DFT results

Compound	Space group	Case	observed	Functional	Remark	Result
rock salt BaSe	-	biaxial ε_∥ = -1%, (001) plane	unstrained BaSe (B1, Fm-3m): density = 5.02 g/cm³	PBEsol	-	mass density 5.182 g/cm³; average nearest-neighbor distance ⟨d_NN⟩ 3.246 Å; shortest Se–neighbor distance in the first coordination shell 3.246 Å; longest Se bond length in the first coordination shell 3.289 Å; relative change in the (001) interplanar spacing 0.295 %
zinc-blende AlP	F-43m	-1.6% biaxial strain in the (110) plane	-	WC	-	lowest optical-branch frequency at the BZ center (negative for an imaginary mode) 443.5 cm⁻¹
W2AlN	P63/mmc	-	-	PBEsol	-	lowest optical-branch frequency at the BZ center (negative for an imaginary mode) 15.91 cm⁻¹
RbAg3Cl4	Pm-3m	-	-	LDA	-	electron band mass 0.26 mₑ
B3N2As	I-4m2	-	-	GFN1-xTB (tight binding)	-	cell volume per atom 8 Å^3/atom
YScGaN3	P3m1	biaxial ε_∥ = -2.25%, (0001) plane	-	LDA	-	calculated electronic band gap 0.6 eV
antifluorite Na2Se	Fm-3m	+1.5% uniaxial strain along [001]	-	HSE06+D3(BJ)	-	calculated electronic band gap 3.0 eV
WNbC2	Pmm2	-	-	PBE	-	D(E) averaged from about 0.2 eV below to about 0.2 eV above E_F 0.610 states/eV per atom; mean Fermi velocity ⟨v_F⟩ 3.626 10⁵ m/s
ZnO	F-43m	-	ZnO (P63mc): volume = 11.90 Å³/atom (293 K, diffraction)	LDA	-	cell volume per atom 12 Å^3/atom
TiAgIr2	P4/mmm	-	-	PET-OMAD-S (machine-learned potential)	-	shear modulus (VRH average) 121.1 GPa; Hill-averaged Young's modulus 311.5 GPa; stiffness matrix element C11 369.4 GPa; stiffness matrix element C12 165.4 GPa; stiffness matrix element C13 188.0 GPa; stiffness matrix element C33 359.8 GPa
α-quartz SiO2	-	(0001)-plane biaxial strain: +2%, cell clamped out of plane	unstrained SiO2 (quartz, P3121): band gap = 9.0 eV (approximate)	HSE06@PBE	-	calculated electronic band gap 7.6 eV
RuCu2Al	F-43m	-	-	WC	doubtful	D(E) averaged from about 0.2 eV below to about 0.2 eV above E_F 0.362 states/eV per atom
TaW2Cu	F-43m	-	-	PET-OMAD-S (machine-learned potential)	-	compression modulus 230 GPa
Li2O	Fm-3m	-	optical gap = 6.6 eV (optical absorption)	rSCAN	-	calculated electronic band gap 5.7 eV
LaAlGe	I41md	at 1.5 GPa	-	PBE+D3(BJ)	doubtful	D(E) averaged from about 0.2 eV below to about 0.2 eV above E_F 0.170 states/eV per atom
MgZnSe2	R-3m	uniaxial [0001] strain of -1.2%	-	HSE06@PBE	-	calculated electronic band gap 1.2 eV
TiSiC2	P3m1	uniaxial [0001] strain of -1%	-	HSE06	-	calculated electronic band gap 1.7 eV
Ba4Se3O	Pm-3m	-	-	SCAN	-	hole conductivity effective mass (directional harmonic mean) 1.260 mₑ
BN	F-43m	biaxial ε_∥ = +2%, (111) plane	unstrained BN (c-BN, F-43m): a = 3.616 Å (298 K, X-ray structural analysis); unstrained BN (cubic, F-43m): density = 3.47 g/cm³ (298 K)	PBEsol	-	lattice parameter a 3.652 Å; mass density 3.386 g/cm³; average nearest-neighbor distance ⟨d_NN⟩ 1.559 Å; shortest B–neighbor distance in the first coordination shell 1.559 Å; longest B bond length in the first coordination shell 1.589 Å; relative change in the (111) interplanar spacing -0.321 %
sinoite (Si2N2O)	-	at 1.5 GPa	-	PBEsol	without LO-TO splitting	top zone-centre optical mode 1064 cm⁻¹
MnP-type PdSi	-	-	volume = 14.51 Å³/atom (diffraction)	PBEsol	-	cell volume per atom 15 Å^3/atom
wurtzite MgSe	-	biaxial ε_∥ = -1%, (0001) plane	unstrained MgSe (zinc blende, F-43m): band gap = 4.05 eV (300 K)	PBE0@PBE	-	calculated direct gap E_g,dir 4.355 eV
rock salt TaC	-	biaxial ε_∥ = +0.8%, (001) plane	unstrained TaC (Fm-3m): volume = 11.04 Å³/atom (diffraction)	LDA	-	cell volume per atom 11 Å^3/atom
BeZnSe2	R3m	-	-	PBE	-	calculated direct gap E_g,dir 2.363 eV
normal spinel Mg2SnO4	Fd-3m	-	-	PBEsol	-	lowest optical-branch frequency at the BZ center (negative for an imaginary mode) 145.4 cm⁻¹; average lattice thermal conductivity at 300 K 25.39 W/(m K); mean phonon thermal conductivity κ_ph at 300 K, excluding phonon-isotope scattering 26.49 W/(m K)
antifluorite K2Te	-	-	-	PBEsol	-	compression modulus 14 GPa
wurtzite CuI	P63mc	-	CuI (F-43m): band gap = 2.95 eV	PBE	-	calculated electronic band gap 1.1 eV
SnGe4C	I-4m2	-	-	PET-OMAD-S (machine-learned potential)	-	cell volume per atom 20 Å^3/atom
L12 TiPd3	-	uniaxial [001] strain of -1.6%	-	vdW-DF-cx	-	mean Fermi velocity ⟨v_F⟩ 2.553 10⁵ m/s; strain energy 2.224 meV per atom; uniaxial stress (tension positive) -2.946 GPa
C15 LaPt2	-	-	-	WC	-	D(E) averaged from about 0.2 eV below to about 0.2 eV above E_F 0.376 states/eV per atom
InAl2P2As	I-4m2	-1.5% biaxial strain in the (001) plane	-	PBEsol+D3	-	strain energy 3.431 meV per atom; average in-plane stress (tensile positive) -1.644 GPa
Y2C	R-3m	uniaxial [0001] strain of -3%	-	r2SCAN	-	product of resistivity and electron mean free path in the ab plane 19.26 10⁻¹⁶ Ω m²; strain energy 7.477 meV per atom; uniaxial stress (tension positive) -3.542 GPa